At the LAK level, Cu in Fm-3m, cubic (under 3 GPa pressure) shows an average volume per atom of 11.9 A^3/atom. In experiments on Cu (Fm-3m) at ambient pressure, the volume is 11.60 Å³/atom (diffraction).
According to revTPSS, ordered Sn0.5Si0.5O2 in Cmmm, orthorhombic ((001) plane strained biaxially by -1.5%) has an average volume per atom of 9.8 A^3/atom.
At the MACE-MPA-0 (machine-learned potential) level, Co7 Mo3 Nb3 in R3m, rhombohedral (ε_[0001] = +2%, uniaxial) shows an average volume per atom of 13.2 A^3/atom.
At the PET-OMAD-S (machine-learned potential) level, Hg2SSe in Cm (+1.2% biaxial strain in the (001) plane) shows an average volume per atom of 27.2 A^3/atom.
At the PET-OMat-S (machine-learned potential) level, Co3 Ge1 Ru1 Si3 in R3, rhombohedral ((0001) plane strained biaxially by -1.5%) shows an average volume per atom of 11.7 A^3/atom.
According to CHGNet 0.3.0 (machine-learned potential), Ag1 F6 Fe1 K2 in Fm-3m, cubic (ε_[111] = +2%, uniaxial) (remark: not the ground state) has an average volume per atom of 16.8 A^3/atom.
According to r2SCAN meta-GGA, Ni1 O3 Zr1 in R3c, rhombohedral has an average volume per atom of 11.3 A^3/atom.
At the DFT (PBE) level, ordered SrZr0.5Hf0.5O3 in Amm2, orthorhombic (under 4 GPa pressure) shows an average volume per atom of 14.0 A^3/atom.
At the DFT (PBEsol) level, ordered Zr0.25Ti0.75Si in Pm, monoclinic shows an average volume per atom of 15.3 A^3/atom.
According to Stillinger-Weber (force field), ordered CdS0.4Se0.2Te0.4 in I-4m2, tetragonal (ε_[001] = +2.4%, uniaxial) has an average volume per atom of 29.1 A^3/atom.
At the DFT (PBE) level, ordered Ta0.5Nb0.5C in P4/mmm, tetragonal shows an average volume per atom of 11.2 A^3/atom.
According to SevenNet-0 (machine-learned potential), Co6 Ge6 Mg1 in P6/mmm, hexagonal ((10-10) plane strained biaxially by -1%) has an average volume per atom of 13.1 A^3/atom. When unstrained Co6 Ge6 Mg1 (P6/mmm) is measured, the volume is 13.27 Å³/atom (diffraction).
At the DFT-LDA level, Au1 Sb1 Te2 in R3m, rhombohedral ((0001) plane strained biaxially by -1%) shows an average volume per atom of 26.1 A^3/atom.
At the r2SCAN+D3(BJ)-ATM level, lisitsynite (KBSi2O6) (under 3 GPa pressure) shows an average volume per atom of 11.6 A^3/atom. Experimentally, KBSi2O6 (P212121) at ambient pressure has a volume of 12.23 Å³/atom (diffraction).
According to PET-OMat-S (machine-learned potential), Al2 Co4 Nb1 Ti1 in Pmm2, orthorhombic (ε_[001] = +2%, uniaxial) has an average volume per atom of 13.1 A^3/atom.
According to PET-OMat-S (machine-learned potential), Mo4 Ta1 Ti1 in Amm2, orthorhombic (ε_[001] = +2.4%, uniaxial) has an average volume per atom of 16.3 A^3/atom.
At the MACE-MPA-0 (machine-learned potential) level, ordered CuIn0.5Al0.5Se2 in P-3m1, trigonal shows an average volume per atom of 24.8 A^3/atom.
At the PET-OMat-S (machine-learned potential) level, Ge4 Na2 Ni3 Pd3 in P6/mmm, hexagonal (ε_[0001] = +1%, uniaxial) shows an average volume per atom of 16.6 A^3/atom.
At the vdW-DF-C09 level, Co1 Ge4 Ni1 Pt2 in Pm, monoclinic (ε_[100] = -0.8%, uniaxial) shows an average volume per atom of 14.8 A^3/atom.
At the DFT (PBEsol) level, Co1 Cu1 Si2 in Pmn2_1, orthorhombic shows an average volume per atom of 12.2 A^3/atom.
According to r2SCAN meta-GGA, Ge1 Mg2 O6 Ti1 in R3, rhombohedral (under 20 GPa pressure) has an average volume per atom of 9.1 A^3/atom.
At the DFT (PBEsol) level, O1 Pb4 Sb2 in I4/mmm, tetragonal shows an average volume per atom of 27.6 A^3/atom.
According to PBE+U, Ba1 Co4 O7 Tm1 in Cc, monoclinic has an average volume per atom of 13.7 A^3/atom.
According to MACE-MPA-0 (machine-learned potential), Nb1 Ru2 Ti1 in Fm-3m, cubic has an average volume per atom of 15.3 A^3/atom.